Computed values

CoNi4 [Immm] was studied in HISS (remark: doubtful: the cell isn't fully relaxed), where its electronic DOS in a window of about ±0.2 eV centered on the Fermi energy equals 0.309 states/eV per atom, its near-EF spin polarization equals -35.69 % and its highest spin moment of any atom equals 2.361 μB. gamma-GaSe [R3m] was studied in HSE06+D3(BJ), where its calculated minimum direct band gap equals 1.863 eV. In the lab, GaSe (R3m) shows a band gap of 2.01 eV (295 K, photoluminescence peak). ordered Ta5Mo0.5W0.5 [C2/m, monoclinic] (-1.5% biaxial strain in the (001) plane) was studied in PET-MAD-S 1.6 (machine-learned potential), where its lowest zone-center optical phonon frequency (negative if imaginary) equals 71.31 cm-1. Within WC, MnAu2 [I4/mmm] is found to have an electronic DOS in a window of about ±0.2 eV centered on the Fermi energy of 0.332 states/eV per atom, a Fermi velocity averaged over the Fermi surface of 7.891 10⁵ m/s, a near-EF spin polarization of -4.20 % and a highest spin moment of any atom of 3.929 μB. Measurements on it find an ordered moment of 3.04 μB (tetragonal, for Mn, 290 K). In3Ga2N4As [R3m] was studied in r²SCAN+SOC, where its volume per atom equals 16.0 Å^3/atom. Within HISS, LiFeBr4 [I-4, tetragonal] is found to have a lowest zone-center optical phonon frequency (negative if imaginary) of 30.65 cm-1. La2YTi [Pmmm, orthorhombic] was studied in rev-vdW-DF2, where its electronic DOS in a window of about ±0.2 eV centered on the Fermi energy equals 1.449 states/eV per atom and its Fermi velocity averaged over the Fermi surface equals 2.774 10⁵ m/s. ZnScSe2 [P4/mmm, tetragonal] was studied in HISS, where its electronic DOS in a window of about ±0.2 eV centered on the Fermi energy equals 0.312 states/eV per atom and its Fermi velocity averaged over the Fermi surface equals 8.080 10⁵ m/s. PbSiGe6 [I-4] (+2% biaxial strain in the (001) plane) was studied in optB86b-vdW, where its volume per atom equals 25.9 Å^3/atom. hexagonal Sb2Te [P-3m1] (-1.6% uniaxial strain along [1-100]) was studied in r²SCAN+D3(BJ), where its a-axis lattice constant equals 4.262 Å, its lattice constant c equals 17.90 Å, its density ρ equals 6.497 g/cc, its ⟨dNN⟩ equals 2.964 Å, its minimum first-shell distance around Te equals 2.987 Å and its distance from Te to its farthest first-shell neighbor equals 3.163 Å. Measurements on unstrained Sb2Te (P-3m1) find a = 4.272, c = 17.633 Å. YAgS2 [P3m1, trigonal] was studied in DFT-PBEsol, where its elastic-constant Debye temperature TD equals 237.7 K. PtNiCoAl3 [P4mm, tetragonal] was studied in DFT-HSE06, where its calculated bandgap energy equals 0.00 eV. CdSnGe2As4 [I-4, tetragonal] was studied in AM05, where its formation energy per atom equals 0.07 eV/atom. Si3C [C2/m, monoclinic] (-1.5% biaxial strain in the (001) plane) was studied in PET-OMat-S (machine-learned potential), where its lowest zone-center optical phonon frequency (negative if imaginary) equals 69.30 cm-1. W2IrNi [Pmm2] was studied in MACE-MPA-0 (machine-learned potential), where its incompressibility equals 309 GPa. Within DFT-PBEsol, CdPbTeO6 [P312, trigonal] (remark: doubtful) is found to have a directional harmonic mean hole mass ⟨1/mh*⟩⁻¹ of 1.468 m_e. Within DFT-PBEsol, Li3AgCl4 [I-42m, tetragonal] is found to have an elastic stiffness c33 of 30.88 GPa, an elastic stiffness c44 of 9.91 GPa, a Poisson's ratio νH in the Hill approximation of 0.389, a longitudinal acoustic velocity (polycrystalline average) of 3.703 km s⁻¹, a transverse sound velocity vt of the polycrystalline aggregate of 1.581 km s⁻¹ and an elastic-constant Debye temperature TD of 191.9 K. Mg3Al [Pm-3m, cubic] was studied in rSCAN, where its volume per atom equals 20.7 Å^3/atom. HfNi2Cu [I-4m2, tetragonal] was studied in DFT-r2SCAN, where its phonon resistivity ρph perpendicular to c at T = 300 K equals 6.290 μΩ-cm, its phonon-limited electrical resistivity ρc at 300 K equals 12.81 μΩ-cm, its electron-phonon coupling constant λ equals 0.131 and its electronic mean free path ℓ at 300 K equals 20.76 nm. BaRhInSn [R3m, rhombohedral] was studied in DFT-r2SCAN, where its volume per atom equals 28.5 Å^3/atom. CsKRb2Li4Te4 [I4mm, tetragonal] (+1.5% biaxial strain in the (001) plane, other dimensions held) was studied in DFT-r2SCAN, where its lowest zone-center optical phonon frequency (negative if imaginary) equals 51.77 cm-1, its direction-averaged optical dielectric constant equals 4.102, its isotropically averaged refractive index n(λ → ∞) equals 2.025 and its ne − no equals -0.075. Al2GeTe [I-42d, tetragonal] was studied in SCAN (remark: doubtful), where its CBM effective mass equals 0.33 m_e. Ti2NbV2Fe [C2/m, monoclinic] was studied in HSE12s, where its volume per atom equals 14.8 Å^3/atom. InAlB2Sb4 [Pmm2, orthorhombic] was studied in r²SCAN+SOC, where its volume per atom equals 24.7 Å^3/atom.